Calculated properties

At the MACE-MPA-0 (machine-learned potential) level, Ag12Sn3Sb in Pmm2 (-1.5% uniaxial strain along [100]) shows a volume of 19.5 Å³ per atom.
According to MACE-MPA-0+D3(BJ) (machine-learned potential), Mg3CdZn2Se6 in P3m1 has a volume of 25.5 Å³ per atom.
According to PBEsol, yttrium nickel borocarbide in I4/mmm has a volume of 10.6 Å³ per atom.
According to PBEsol, NiFe in R-3m (+1% biaxial strain in the (0001) plane) has a volume of 11.0 Å³ per atom. As measured, unstrained NiFe (P4/mmm) has a volume of 11.49 Å³/atom (diffraction).
According to PET-OMat-S (machine-learned potential), Zr4Co7Ge6 in Im-3m (+1.6% biaxial strain in the (001) plane) has a volume of 14.7 Å³ per atom.
At the LDA level, Fe2MnNi in P2/m (remark: doubtful) shows a volume of 9.9 Å³ per atom.
At the PBEsol level, LiSbS2 in P4/mmm shows a volume of 19.4 Å³ per atom.
At the PET-OMAD-S (machine-learned potential) level, TaNbAsP in Imm2 (ε_biax = -2.4% in the (010) plane) shows a volume of 15.9 Å³ per atom.